First-principles data

r2SCAN+D4 run on GeSb₄Se₇ [P-3m1, no. 164] finished: ΔHf = -0.25 eV per atom
HSE06 run on TlY₃O₆ [R-3, no. 148] finished: ΔHf = -2.91 eV per atom
r2SCAN+rVV10 run on Na2MgSnTe4 [C2] finished: ΔHf = -0.75 eV per atom
r2SCAN run on UCoNi [Imma, no. 74] finished: ΔHf = -0.14 eV per atom
r2SCAN run on Co2FeGe [P4/mmm] finished: ΔHf = -0.15 eV per atom; vs observed: Co2FeGe (Fm-3m): formation enthalpy -46 kJ/mol (give or take 0.022, at 298 K, by direct synthesis calorimetry)
r2SCAN run on AgBiS [Pnma, no. 62] finished: ΔHf = -0.10 eV per atom
rev-vdW-DF2 run on Sb₇(AsF₆)F₃₄ [P-1, no. 2] finished: ΔHf = -2.20 eV per atom
r2SCAN run on Cs₂SrF₄ [I4/mmm, no. 139] finished: ΔHf = -3.43 eV per atom
r2SCAN run on LiNdSn₂O₆ [Pmc2₁, no. 26] finished: ΔHf = -2.38 eV per atom
r2SCAN+U run on Ca2GeO4 [Pnma] finished: ΔHf = -2.89 eV per atom
r2SCAN run on Pa [I4/mmm] finished: ΔHf = 0.00 eV per atom
r2SCANh run on Cd₈Ga₇AlP₈S₈ [P1, no. 1] finished: ΔHf = -0.68 eV per atom
r2SCANh run on Sr₈Ta₁₅PO₄₈ [P1, no. 1] finished: ΔHf = -3.24 eV per atom
r2SCAN run on lithium pyrophosphate [P-1, no. 2] finished: ΔHf = -2.54 eV per atom
r2SCAN+rVV10 run on zinc-blende HgSe [F-43m] finished: ΔHf = -0.23 eV per atom; vs observed: formation enthalpy -10.4 kcal/mol (298 K)
r2SCAN run on CaScPt₂ [P4/mmm, no. 123] finished: ΔHf = -1.16 eV per atom
r2SCAN run on perovskite YbCoO₃ finished: ΔHf = -2.38 eV per atom
r2SCAN run on Er₂Rh₂Th₂HfO₁₂ [C2/m, no. 12] finished: ΔHf = -3.14 eV per atom
r2SCAN+rVV10 run on KRu₂Sb₂ [I4/mmm, no. 139] finished: ΔHf = -0.18 eV per atom
r2SCAN run on SrAg₂In [Pnma, no. 62] finished: ΔHf = -0.32 eV per atom
r2SCAN run on Y7In3N2 [Cmmm] finished: ΔHf = -1.05 eV per atom
r2SCAN run on LiMg₃Rh₂ [P-3m1, no. 164] finished: ΔHf = -0.40 eV per atom
r2SCAN run on Ta₃SiC₂ [P6₃/mmc, no. 194] finished: ΔHf = -0.58 eV per atom
r2SCAN run on LiHf₂Al₅ [Pbam, no. 55] finished: ΔHf = -0.40 eV per atom